First-principles data

1. Magnéli phase V5O9 (P-1): r2SCAN+U a-axis length 5.500 angstrom, unit-cell edge length b 6.962 angstrom, unit-cell parameter c 8.405 angstrom, α 70.55 deg, lattice angle β 74.75 deg, γ 71.83 deg [experiment: a = 5.47 Å (four-circle X-ray diffraction, on the paper's own axes)]
2. As1 Cu4 K1 S4 (P21): PBE+D3 a-axis length 6.433 angstrom, unit-cell edge length b 6.293 angstrom, unit-cell parameter c 9.436 angstrom, lattice angle β 102.03 deg